Calculated properties

1. Ag2Al2Se3Te (C2), -3% biaxial strain in the (001) plane: r2SCAN volume 25.3 Å³/atom
2. TiAg₄Te₄ (I-42m, #121): r2SCAN volume 29.5 Å³/atom
3. GaIn₄P₂Sb₃ (R3m, #160), +0.8% biaxial strain in the (0001) plane: vdW-DF-cx volume 30.8 Å³/atom
4. AgCNS (Pnnm, #58): r2SCAN volume 20.0 Å³/atom [lab value: volume 20.16 Å³/atom (diffraction)]
5. ZnAg₂SiO₄ (Pc, #7), +1% uniaxial strain along [001]: PET-MAD-S 1.6 (machine-learned potential) volume 13.0 Å³/atom [lab value: unstrained ZnAg2SiO4 (Pc): volume 12.98 Å³/atom (diffraction)]
6. chalcostibite CuSbS₂, at 2 GPa: PET-OMat-S (machine-learned potential) volume 20.5 Å³/atom [lab value: CuSbS2 (Pnma) at ambient pressure: volume 20.70 Å³/atom (diffraction)]
7. Ga₂ScN₃ (Cmc2₁, #36): PBEsol volume 12.2 Å³/atom
8. GdKPo₂ (P6₃/mmc, #194): HSE06 volume 39.1 Å³/atom
9. CsRbLi4BiSb (Pmm2): HSE06 volume 31.6 Å³/atom
10. VTa₅ (P4/mmm, #123), -1.5% uniaxial strain along [110]: r2SCAN+D3(BJ)-ATM volume 17.1 Å³/atom
11. Hg₃Te₂F₂ (I2₁3, #199): PBEsol volume 25.1 Å³/atom
12. NbZrAs₂ (P-6m2, #187): HSE06 volume 19.0 Å³/atom
13. Al₃Pt (R-3m, #166): HSE06 volume 15.7 Å³/atom
14. GaAuTe₂ (I-42d, #122), +1.2% uniaxial strain along [110]: HSE06 volume 30.2 Å³/atom
15. C40 WSi₂, -0.8% uniaxial strain along [11-20]: PBEsol volume 13.2 Å³/atom [lab value: unstrained WSi2 (I4/mmm): volume 13.48 Å³/atom (diffraction)]
16. TiCu2Al (P4mm): r2SCAN volume 13.6 Å³/atom [lab value: TiCu2Al (Fm-3m): volume 13.66 Å³/atom (diffraction)]